DFT (PBE) predicts that Li₂CuO₂ (lithium cuprate) (Immm, no. 71) has a net magnetic moment of 0.0 μB per atom. When Li2CuO2 (Immm) is measured, the saturation moment per atom is 0.198 μB (single crystal, in a saturating field, 1.45 K, pulsed-field magnetization to 60 T).